r²SCAN+SOC gives Mg3V2O8 in Cmce, #64 a calculated largest eigenvalue gap in the neighborhood of the Fermi level of 3.711 eV and a calculated E_gap (HOMO-LUMO) of 3.711 eV. As measured, it has an optical gap of 3.85 eV (fundamental absorption boundary, optical absorption).

HSE06 hybrid DFT predicts that the (11-20) surface of Hf2InN in R3m (6.4 Å film) (remark: doubtful: it includes the strain energy of another functional's geometry) has a γ_surf of 1.78 J/m2.

PET-OMAD-S (machine-learned potential) gives In3Bi3Se8 in R-3m a volume of 29.9 Å^3/atom.

DFT (PBEsol) predicts that a neutral Sc vacancy in Sc2MnS4 in Fd-3m, #227 (28-atom cell) (remark: not the ground state) has a net spin magnetic moment per cell of 17 μ_B and a largest atomic spin magnetic moment of 3.885 μ_B.

r²SCAN+rVV10 predicts that a neutral Ti interstitial in Ti2C in P-3m1, #164 (27-atom cell, Ti-rich) has a ΔE_f of 3.96 eV.

HSE06 hybrid DFT predicts that a (010) slab of TaMoSi (about 12 Å thick ({100} on the underlying tetragonal axes), with Ti for the outermost Ta) has a net magnetization of 0.19 μ_B/atom.

DFT (PBEsol) gives a (100) slab of CaMg2Cu4 (about 13 Å thick (on the ordered crystal's own axes), with Co for the outermost Cu) an electronic DOS in a window of about ±0.2 eV centered on the Fermi energy of 0.643 states/eV per atom, a spin polarisation of the electronic states near the Fermi level of -36.29 % and a largest atomic spin magnetic moment of 1.634 μ_B.

DFT (PBEsol) predicts that Ga substituting for Zn in ZnPo in F-43m (1 in 16) has a calculated E_gap (HOMO-LUMO) of 0.000 eV.

r²SCAN+rVV10 gives ScSbSe3 in R3m, #160 a volume of 25.5 Å^3/atom.

r2SCAN meta-GGA predicts that Ag4Cu3 in I4/mmm, #139 has a ΔH_f of 0.05 eV/atom.

r2SCAN meta-GGA gives the (010) surface of Rb2CaSn2Se4 in C2/m (8.3 Å film) an ionization energy of 4.32 eV.

r2SCAN meta-GGA gives a (001) slab of YAgS2 (about 12 Å thick (on the ordered crystal's own axes), with O for the outermost S) an ionization energy of 3.55 eV.

HSE06 hybrid DFT gives a (11-20) slab of Rh3Cu in R-3m, #166 (13.3 Å film) an electronic DOS in a window of about ±0.2 eV centered on the Fermi energy of 0.859 states/eV per atom.

r²SCAN+D3(BJ) predicts that an Al dopant on a Nb site (site 1 of 2) in NbSe2 in P63/mmc, #194 (1 in 12) has an energy of substitution of 1.17 eV.

r2SCAN meta-GGA predicts that BaWO4 in C2/c has a lattice parameter a of 7.994 Å, a lattice constant b of 12.66 Å and a unit-cell parameter c of 5.653 Å.

r2SCAN meta-GGA gives a (010) slab of Au4Cu2Zn3 in C2/m, #12 (5.7 Å film) an average nearest-neighbor distance ⟨d_NN⟩ of 2.605 Å, a slab thickness between the outermost nuclei of 3.840 Å and a shortest interatomic distance d_min of 2.560 Å.

r²SCAN+rVV10 gives a (010) slab of Y2CrMnO6 in P21/c, #14 (5.6 Å film) (remark: not the ground state) an ionization energy of 4.62 eV.

HSE06 hybrid DFT gives a (010) slab of ordered CdS0.5Se0.5 in Pmmn, #59 (11.0 Å film) (remark: doubtful: it includes the strain energy of another functional's geometry) a γ_surf of 0.27 J/m2.

DFT (PBEsol) gives SrMg2H6 in P-31m, #162 a stiffness matrix element C33 of 54.34 GPa, a stiffness matrix element C44 of 24.43 GPa, a ν_VRH of 0.270, a longitudinal sound speed in the polycrystalline material of 5.680 km/s, a transverse acoustic velocity v_T in polycrystalline form of 3.188 km/s and a θ_D from elastic constants of 451.6 K.

DFT (PBEsol) predicts that a Zr dopant on a Cu site in CuBC4N4 in P-43m, #215 (1 in 4) has a net spin magnetic moment per cell of 1 μ_B and a largest atomic spin magnetic moment of 0.249 μ_B.

r2SCAN meta-GGA gives Co3PtAl4 in Im-3m, #229 a volume of 12.3 Å^3/atom.

DFT (PBEsol) predicts that a Cr dopant on a Ta site in TaAu4 in C2/m, #12 (1 in 6) has a lattice parameter a of 9.077 Å, a lattice constant b of 4.090 Å, a unit-cell parameter c of 6.426 Å, an average distance from the dopant site to its 12 nearest neighbors of 2.871 Å and a change in average atomic volume of -0.425 %.

HSE06 hybrid DFT gives neutral As on the Pd site (12-fold site) in ZrPd5As in P4/mmm, #123 (28-atom cell) an electronic DOS in a window of about ±0.4 eV centered on the Fermi energy of 0.350 states/eV per atom.

r2SCAN meta-GGA gives a substitutional Pd impurity in bcc W (1 in 32) (remark: doubtful) an energy of substitution of 1.47 eV.

r²SCAN+rVV10+SOC predicts that Sc5Si3 in P63/mcm, #193 has an electronic DOS in a window of about ±0.4 eV centered on the Fermi energy of 0.604 states/eV per atom.

HSEsol predicts that the (110) surface of DyVO4 in I41/amd (5.0 Å film) has a calculated electronic band gap of 4.55 eV. As measured, DyVO4 (I41/amd) has an optical gap of 3.72 eV (roughly, at an unstated temperature, by diffuse reflectance, on a polycrystal).

r2SCAN meta-GGA predicts that a (110) slab of Y4Sc3 in I4/mmm, #139 (12.1 Å film) (remark: doubtful: it includes the strain energy of another functional's geometry) has a γ_surf of 1.08 J/m2.

HSE06 hybrid DFT predicts that Be substituting for Cu in chalcopyrite CuInSe2 in I-42d (25% Be) has a calculated largest eigenvalue gap in the neighborhood of the Fermi level of 0.456 eV and a calculated E_gap (HOMO-LUMO) of 0.000 eV. Measurements on undoped CuInSe2 (I-42d) find a band gap of 1.06 eV (0 K).

r2SCAN meta-GGA gives a (001) slab of SrMg2Ag in Cmcm, #63 (8.4 Å film) an average nearest-neighbor distance ⟨d_NN⟩ of 2.907 Å, a slab thickness between the outermost nuclei of 7.195 Å and a shortest interatomic distance d_min of 2.770 Å.

r²SCAN+rVV10 predicts that neutral S on the Se site (site 3 of 7) in HfSn4S3Se7 in P3m1, #156 (45-atom cell, from the pure elements) has a ΔE_f of -0.26 eV.

r2SCAN meta-GGA predicts that Si substituting for B in CsB3H3 in Fm-3m (1 in 24) has a calculated largest eigenvalue gap in the neighborhood of the Fermi level of 3.956 eV.

SevenNet-0 (machine-learned potential) predicts that SrLaCa2Au4Ga4 in C2/m, #12 has a volume of 23.5 Å^3/atom.